Computed values

Q: What does DFT (PBEsol) give for CsCl-type CuY?
A: The resistivity ρ at 300 K is 17.4 μΩ·cm.

Q: What does r2SCAN meta-GGA give for kotulskite (PdTe) [P63/mmc] (at 3 GPa)?
A: The resistivity ρ at 300 K is 24.7 μΩ·cm.
Experimentally, PdTe (NiAs-type hexagonal, P63/mmc) at ambient pressure has a resistivity of 61.7 μΩ cm (single crystal, 300 K, four-probe resistivity).

Q: What does DFT (PBEsol) give for hexagonal C2VZr [P-6m2, no. 187]?
A: The resistivity ρ at 300 K is 22.5 μΩ·cm.

Task: estimate the DFT (PBEsol) result for rock-salt NZr (biaxially strained by +3.6% in the (001) plane, cell otherwise fixed).
Answer: resistivity ρ at 300 K 16.3 μΩ·cm
When unstrained NZr (fcc, Fm-3m) is measured, the resistivity is 21 μΩ cm.

Task: estimate the DFT (PBEsol) result for AlB2-type B2V.
Answer: resistivity ρ at 300 K 7.6 μΩ·cm
When it is measured, the resistivity is 16 μΩ cm (AlB2 type, 293 K).

Q: What does r2SCAN meta-GGA give for trigonal NbSiTa [P3m1, no. 156]?
A: The resistivity ρ at 300 K is 20.9 μΩ·cm.

Task: estimate the r2SCAN meta-GGA result for trigonal NWZr [P3m1, no. 156] (lattice fixed to that of ZrWC).
Answer: resistivity ρ at 300 K 34.5 μΩ·cm

Q: What does DFT (PBEsol) give for PtCoNiAl3 [P4mm]?
A: The resistivity ρ at 300 K is 11.2 μΩ·cm.

Task: estimate the r2SCAN meta-GGA result for tetragonal AlNb [I4_1/amd, no. 141].
Answer: resistivity ρ at 300 K 22.7 μΩ·cm

Q: What does r2SCAN meta-GGA give for L12-ordered CuPt3?
A: The resistivity ρ at 300 K is 8.5 μΩ·cm.

Task: estimate the DFT (PBEsol) result for cubic RuTi [Pm-3m, no. 221] (lattice fixed to that of VRu).
Answer: resistivity ρ at 300 K 4.0 μΩ·cm

Q: What does DFT (PBEsol) give for CsCl-type GaRu (-1% equibiaxial strain in (110))?
A: The resistivity ρ at 300 K is 10.8 μΩ·cm.

Q: What does r2SCAN meta-GGA give for cubic Laves phase LaMg2?
A: The resistivity ρ at 300 K is 53.4 μΩ·cm.

Q: What does r2SCAN meta-GGA give for tetragonal Pt2Si [I4/mmm, no. 139]?
A: The resistivity ρ at 300 K is 4.2 μΩ·cm.
In the lab, Pt2Si (I4/mmm) shows a resistivity of 35.2 μΩ cm (film, 295 K, four-point probe).

Q: What does DFT (PBEsol) give for tetragonal Al5RhTa2 [P4/mmm, no. 123]?
A: The resistivity ρ at 300 K is 69.6 μΩ·cm.

Q: What does DFT (PBEsol) give for tetragonal AuTi [P4/nmm, no. 129] (lattice fixed to that of TiCu)?
A: The resistivity ρ at 300 K is 9.4 μΩ·cm.

Task: estimate the r2SCAN meta-GGA result for hexagonal close-packed Lu.
Answer: resistivity ρ at 300 K 51.5 μΩ·cm
In experiments on it, the resistivity is 58.2 μΩ cm (polycrystal, 295 K, handbook value).

Q: What does r2SCAN meta-GGA give for rock-salt LuS [Fm-3m]?
A: The resistivity ρ at 300 K is 27.2 μΩ·cm.

Task: estimate the DFT (PBEsol) result for trigonal AlCMoW [P3m1, no. 156].
Answer: resistivity ρ at 300 K 31.8 μΩ·cm

Task: estimate the r2SCAN meta-GGA result for rock-salt HfN [Fm-3m, no. 225] (external pressure of 3 GPa).
Answer: resistivity ρ at 300 K 15.0 μΩ·cm
Measurements on HfN (Fm-3m) at ambient pressure find a resistivity of 33 μΩ cm (295 K, handbook value).

Q: What does DFT (PBEsol) give for tetragonal AlRu2Ta [P4/mmm, no. 123]?
A: The resistivity ρ at 300 K is 10.6 μΩ·cm.

Q: What does r2SCAN meta-GGA give for MgCu2-type Al2Lu?
A: The resistivity ρ at 300 K is 21.5 μΩ·cm.

Task: estimate the DFT (PBEsol) result for tetragonal C2TaTi [P4/mmm, no. 123] (lattice fixed to that of ZrTaC2).
Answer: resistivity ρ at 300 K 25.8 μΩ·cm

Q: What does DFT (PBEsol) give for γ-HZr ([001], [100] shear strain component = +1.5%)?
A: The resistivity ρ at 300 K is 26.1 μΩ·cm.